HSE06 predicts that the (010) surface of Cu2SbTe3 (Cc) (22.0 Å film) has a calculated energy gap of 0.00 eV.
WC gives RuTiHf (Cmcm, No. 63) a calculated energy gap of 0.00 eV.
HSE06 predicts that the (110) surface of LaYAg2 (Fm-3m) (13.0 Å film) has a calculated energy gap of 0.00 eV.
HSE06 gives the (110) surface of RbAlO2 (I-42d) (7.9 Å film) a calculated energy gap of 4.30 eV.
Experiment gives TeO3 (VF3-type rhombohedral (phase I, beta-TeO3), R-3c) a band gap of 3.25 eV (powder). N12-SX gives TeO3 (C2/m) a calculated energy gap of 4.22 eV.
HSE06 predicts that a (11-20) slab of BiHgAs (approximately 8 Å thick, with Cd on the outermost Hg sites) has a calculated energy gap of 0.39 eV.
DD-r2SCANH gives Sb2Si2O7 (C2/m, No. 12) a calculated energy gap of 4.12 eV.
r2SCAN+SOC predicts that BiAu4Sr4Sb (P4/m, No. 83) has a calculated energy gap of 0.00 eV.
SOGGA gives LiCu3Cl4 (I-42m) a calculated energy gap of 1.23 eV.
r2SCAN+D3(BJ) gives InSb3S2Te4 (P1, No. 1) a calculated energy gap of 0.51 eV.
MN12-SX predicts that AuRb4Br2Cl (P2/m, No. 10) has a calculated energy gap of 3.44 eV.
HISS predicts that a (100) film of Nb3W4Mo4 (about 14 Å thick (on the ordered crystal's own axes)) has a calculated energy gap of 0.00 eV.
rVV10 predicts that InSbSTe2 (Pm, No. 6) has a calculated energy gap of 0.16 eV.
HSE12s predicts that PdBaGe2(11-20) (R-3m, No. 166) (slab thickness = 12.8 Å) has a calculated energy gap of 0.00 eV.
HSE06 predicts that the (11-20) surface of MgCdZn3Te5 (R3m) (8.8 Å film) has a calculated energy gap of 2.67 eV.
HSE06 gives NiPd3Sb8(0001) (R-3, No. 148) (slab thickness = 3.7 Å) a calculated energy gap of 0.00 eV.